Simulation summary

HfGe<sub>2</sub> (hafnium digermanide), (001)-oriented film, roughly 9 Å in thickness, outermost Hf sites occupied by Zr | PBE | work function 4.03 eV
GaIn<sub>2</sub>SbAs<sub>2</sub> (P3m1), (11-20) surface plane, thickness t = 4.4 Å | HSEsol | electron affinity 3.59 eV
EuGe2-type strontium digermanide, neutral N in an interstitial position (N<sub>i</sub>), 27-atom host supercell, Sr-rich regime | PET-OMat-S (machine-learned potential) | formation energy 0.43 eV
beta-gallium(III) nitride, (110) surface plane, thickness t = 9.5 Å | PBE | ionization energy 5.67 eV; vs measured: GaN (P63mc): ionisation energy 7.5 eV (p-type; sum of electron affinity and band gap)
In<sub>4</sub>Te<sub>2</sub>SeS (Cm), 2D sheet, 2 ML | PBEsol+D3 (remark: doubtful) | ionization energy 5.08 eV
BeGeAs<sub>2</sub> (R3m), Si-for-Ge substitution (Si<sub>Ge</sub>), 1/7 substitution | PBE | density of states within about 0.4 eV of the Fermi level 0.072 states/eV per atom
Ti<sub>2</sub>HfN<sub>3</sub> (I4/mmm), Pb-for-Hf substitution (Pb<sub>Hf</sub>), 1/5 substitution | PBEsol | lattice constant a 3.095 Å | lattice constant c 13.13 Å | mean distance from the doped site to its 6 nearest neighbours 2.352 Å | change in volume per atom 3.579 %
Ga<sub>2</sub>AsSb (P3m1) | r2SCAN+rVV10 | computed band gap 0.00 eV; vs measured: GaAs0.5Sb0.5 (alloy, F-43m): band gap 0.81 eV
InAl<sub>2</sub>B<sub>3</sub>Sb<sub>3</sub>As<sub>3</sub> (Cm) | r2SCAN | computed band gap 0.00 eV
α-LiFeO2-type lithium indium oxide, (110) surface plane, thickness t = 4.6 Å | HSE06@PBE | computed band gap 2.52 eV; vs measured: LiInO2 (I41/amd): optical gap 4.0 eV (from a Tauc plot, at an unstated temperature, by diffuse reflectance, on a powder)
Bi<sub>2</sub>Sb<sub>2</sub>SeTe<sub>5</sub>, Sn-for-Sb substitution (Sn<sub>Sb</sub>) in a sheet, 1/4 substitution | PBEsol (remark: doubtful: the moment doesn't fit the electron count, so bands are partly filled on this k-mesh) | net spin moment of the cell 0.716 μB | largest spin moment on one atom 0.082 μB
WSiC<sub>2</sub> (R3m), (11-20) surface plane, thickness t = 6.2 Å | PBE | electron affinity 4.59 eV
LiK<sub>2</sub>P (Cmcm) | PET-OMat-S (machine-learned potential) | volume 29.0 Å³/atom
Ni<sub>3</sub>PdSi<sub>4</sub> (Pm) | RPBE | density of states within about 0.4 eV of the Fermi level 0.282 states/eV per atom
NbTaC<sub>2</sub> (P-6m2), (11-20) surface plane, thickness t = 6.1 Å | PBE | work function 3.88 eV
Nb<sub>5</sub>TaC<sub>2</sub>N<sub>4</sub> (P1), neutral vacancy on the Nb sublattice (V<sub>Nb</sub>) (site 5 of 5), 24-atom supercell | PBEsol | mean outward shift of the defect site's first shell of neighbours 0.069 Å | largest shift of a host atom 0.120 Å